Computed values

At the DFT-PBEsol level, NiPtFeMn [Pmmm] (under biaxial strain of +2% in the (100) plane) (remark: not the ground state) shows a net magnetization of 1.4 μ_B/atom.

According to PBE+U, Mn₆Cs₂O₇ [P4₂/mnm] has a largest local spin magnetic moment μ_spin of 4.570 Bohr magnetons.

At the PBE+D3(BJ) level, ordered WNbS₁.₅Se₂.₅ [Pm] shows a formation energy from the elements of -0.8 eV atom⁻¹.

According to LAK, ordered Si₁.₅Ge₀.₅C [Imm2] (remark: doubtful: it includes the strain energy of another functional's geometry) has a formation energy from the elements of 0.2 eV atom⁻¹.

According to PET-OMAD-S (machine-learned potential), AuGa2 [Fm-3m] has a volume per atom of 19 Å^3/atom. Experimentally, AuGa2 (Fm-3m) has a volume of 18.57 Å³/atom (diffraction).

According to DFT (LDA), Ti₄CaS₈ [R3̄m] (uniaxial [112̄0] strain of +2%) has a mean density of states in a window of roughly ±0.4 eV centred on E_F of 0.480 states/eV per atom.

According to MACE-MPA-0 (machine-learned potential), PbGeSi₂O₈ [P3m1] (remark: without LO-TO splitting) has a highest phonon wavenumber at q = 0 (without LO–TO splitting) of 1096 cm-1.

At the DFT-PBE level, Ni₂CrHfB₂ [P6̄2m] shows a largest local spin magnetic moment μ_spin of 1.190 Bohr magnetons.